Formula	Symmetry	Case	Method	V/N [Å³/atom]	experiment
tetragonal bismuth chromite	I-42d	-	PBE+U	13.0	BiCrO3 (C2/c): volume = 11.77 Å³/atom (80 K, diffraction)
orthorhombic DyYFe<sub>2</sub>O<sub>6</sub> (dysprosium yttrium iron oxide)	Pmc2<sub>1</sub>	-	r2SCAN+U	11.3	-
triclinic RhGe<sub>3</sub>BAs<sub>4</sub>	P1	-	DFT-r2SCAN	18.4	-
tetragonal CeOs<sub>4</sub>B<sub>4</sub> (cerium osmium boride)	P4<sub>2</sub>/n	-	DFT-r2SCAN	12.7	-
tetragonal Hg<sub>2</sub>SnSe<sub>4</sub> (mercury tin selenide)	I-4	-	DFT-r2SCAN	29.0	volume = 27.55 Å³/atom (diffraction)
rhombohedral calcium metatantalate	R3	-	r2SCANh	13.1	CaTa2O6 (Pnma): volume = 12.41 Å³/atom (diffraction)
ScCuSn	P63mc	-	DFT-PBE	19.4	-
hexagonal potassium vanadium trifluoride	P6<sub>3</sub>/mmc	-	DFT-PBE	15.8	KVF3 (Pm-3m): volume = 14.10 Å³/atom (diffraction)
rhombohedral Sr<sub>9</sub>Ni intermetallic	R3m	spin polarisation off	DFT-r2SCAN	50.8	-
monoclinic RbCuFeF<sub>7</sub> (rubidium copper iron fluoride)	C2	-	r2SCAN+U	14.9	-
orthorhombic CaV<sub>2</sub>O<sub>5</sub> (calcium vanadium oxide)	Pmmn	-	DFT-r2SCAN	12.4	-
Cr2SiO4	P-1	-	PBE+U	12.2	Cr2SiO4 (Fddd): volume = 10.89 Å³/atom (diffraction)
triclinic CHN<sub>2</sub>Cl<sub>2</sub>	P-1	-	r2SCAN+D4	16.1	-
monoclinic Hg<sub>9</sub>Te (mercury telluride)	P2<sub>1</sub>	-	DFT-PBEsol	25.8	-
rhombohedral Ta<sub>3</sub>VMo<sub>2</sub>Os<sub>2</sub> intermetallic	R3m	-	DFT-r2SCAN	15.7	-
tetragonal K<sub>2</sub>AgBi intermetallic	I4/mmm	-	DFT-PBE	44.5	K2AgBi (C2221): volume = 35.01 Å³/atom (diffraction)
rhombohedral LaCu<sub>3</sub>Te<sub>3</sub> (lanthanum copper telluride)	R-3	-	DFT-r2SCAN	25.5	-
InN	Pm-3m	-	DFT-r2SCAN	12.6	InN (P63mc): volume = 15.39 Å³/atom (diffraction)
KSb(AsO4)2	P-3	-	DFT-r2SCAN	15.4	-
tetragonal Rh<sub>2</sub>LaB<sub>2</sub>C	I4/mmm	-	DFT-r2SCAN	13.0	-
tetragonal LuSeF	P4/nmm	-	DFT-r2SCAN	16.9	-
triclinic Tl<sub>3</sub>Bi<sub>2</sub>Mn<sub>2</sub>Cl<sub>13</sub> (thallium bismuth manganese chloride)	P1	-	DFT-r2SCAN	33.6	-
hexagonal LuCo<sub>4</sub>B (lutetium cobalt boride)	P6/mmm	-	DFT-r2SCAN	12.0	-
monoclinic Fe<sub>2</sub>Al<sub>5</sub> intermetallic	C2/m	spin polarisation off	DFT-r2SCAN	14.1	-
cubic MoIr<sub>3</sub> intermetallic	Pm-3m	-	DFT-PBE	14.7	MoIr3 (P63/mmc): volume = 14.29 Å³/atom (diffraction)
monoclinic ZrO2	P21/c	-	DFT-PBEsol	11.6	volume = 11.74 Å³/atom (diffraction)
monoclinic CoNi<sub>14</sub>In<sub>7</sub> intermetallic	Cm	-	DFT-r2SCAN	13.8	-
tetragonal CsFeVO<sub>4</sub> (cesium iron vanadium oxide)	I-4	-	DFT-r2SCAN	20.3	-
LuAg2	I4/mmm	-	DFT-r2SCAN	20.1	-
monoclinic MnLiSbTe<sub>3</sub>	Cm	-	r2SCAN+rVV10	27.1	-
BaAl2Se2S2	Fddd	-	DFT-HSE06	27.6	-
hexagonal Zr<sub>2</sub>Ti<sub>6</sub>Ta intermetallic	P6/mmm	-	DFT-r2SCAN	18.7	-